PBE run on Ni2NbAl (Fm-3m) finished: formation energy from the elements = -0.44 eV/atom
r2SCAN run on YAuGe (P63mc) finished: formation energy from the elements = -0.92 eV/atom
PBEsol run on YSi2 (P6/mmm, #191) finished: formation energy from the elements = -0.62 eV/atom
r2SCAN run on monoclinic HfO2 (P21/c) finished: formation energy from the elements = -3.87 eV/atom; vs expt.: formation enthalpy = -1145 kJ/mol (298 K, Barin thermochemical tables)
rev-vdW-DF2 run on antifluorite Mg2Ge finished: aggregate shear modulus = 43.9 GPa, isotropic modulus of elasticity E = 103 GPa, orientation-averaged Poisson's ratio = 0.168, elastic stiffness coefficient c11 = 111 GPa, elastic stiffness coefficient c12 = 21.7 GPa, elastic stiffness coefficient c13 = 21.7 GPa; vs expt.: shear modulus = 46.8 GPa (Voigt average from measured stiffnesses), C11 = 118 GPa (single crystal, 298 K, adiabatic), C12 = 23 GPa (sound velocities)
LC-ωPBE run on BaAg2SnS4 (I222, #23), at the r2SCAN geometry finished: theoretical direct gap Eg^dir = 6.57 eV
r2SCAN0 run on bismutocolumbite (BiNbO4) finished: cell length a = 5.660 Å, unit cell dimension b = 11.684 Å, cell parameter along the c axis = 4.981 Å; vs expt.: a = 5.683, b = 11.717, c = 4.985 Å (diffraction, on the paper's own axes)
B3LYP run on C14 HfMn2 (P63/mmc, #194) finished: cell length a = 5.329 Å, cell parameter along the c axis = 8.577 Å; vs expt.: a = 4.995, c = 8.213 Å (diffraction)
PBE+D3 run on NiNb2O6 (Pbcn) (remark: D3 may have made this false) finished: cell volume per atom = 11.1 Å^3/atom; vs expt.: volume = 11.16 Å³/atom (diffraction)
LDA run on Hf2InC MAX phase (P63/mmc) finished: longitudinal acoustic velocity (vL) = 4.90 km s⁻¹, speed of sound (shear) = 2.94 km s⁻¹, Debye temperature (ΘD) = 378 K; vs expt.: Debye temperature = 330 K (211 MAX phase, calorimetric)
PBEsol run on rock-salt NiO finished: cell volume per atom = 8.8 Å^3/atom; vs expt.: volume = 9.08 Å³/atom (diffraction)
vdW-DF-cx run on LaNi12B6 (Cmc21, #36) finished: site-resolved spin magnetic moment of Ni = 0.00 Bohr magnetons
HSE06+D3 run on SbSeI (Pnma) finished: formation energy from the elements = -0.35 eV/atom; vs expt.: formation enthalpy = -22.3 kcal/mol (vapour pressure measurement)
HSE06 run on LaPdBi (F-43m) finished: cell volume per atom = 27.5 Å^3/atom
r2SCAN+rVV10 run on anatase TiO2 (I41/amd, #141) finished: cell volume per atom = 11.3 Å^3/atom; vs expt.: volume = 11.36 Å³/atom (diffraction)
MS2 run on NaCeP2Se6 (P21/c, #14) finished: theoretical direct gap Eg^dir = 1.01 eV
PBEsol run on Cs2ZnSn3Se8 (P212121, #19) finished: cell length a = 7.792 Å, unit cell dimension b = 12.556 Å, cell parameter along the c axis = 18.368 Å; vs expt.: a = 7.815, b = 12.653, c = 18.375 Å (293 K, diffraction, on the paper's own axes)
HSE06 run on Ca2CuO3 (Immm, #71) (remark: in its own antiferromagnetic order) finished: magnetic moment per atom = 0.00 μ_B/atom
r2SCAN+rVV10 run on ThO2 (Fm-3m) finished: theoretical electronic band gap = 4.88 eV; vs expt.: band gap = 6.0 eV (fluorite)
PBE+D3 run on zinc-blende GaN (F-43m, #216) finished: formation energy from the elements = -0.54 eV/atom; vs expt.: GaN (P63mc): formation enthalpy = -37.7 kcal/mol (standard heat of formation extracted from N2 equilibrium pressure curve, equilibrium N2 pressure)
vdW-DF3-opt2 run on sylvanite AgAuTe4 finished: formation energy from the elements = -0.06 eV/atom
BEEF-vdW run on Cu3Au-type PdAu3 finished: formation energy from the elements = -0.08 eV/atom; vs expt.: PdAu3 (alloy, Fm-3m): formation enthalpy = -32 kJ/mol (298 K, direct reaction calorimetry)
revPBE run on cubic Sc2O3 finished: electronic part of the relative permittivity (εel) = 4.57; vs expt.: electronic permittivity = 4 (from n squared)
G₀W₀@r2SCAN run on LiGaSe2 (Pna21, #33), at the r2SCAN geometry finished: theoretical electronic band gap = 3.81 eV; vs expt.: band gap = 3.65 eV (single crystal, 298 K)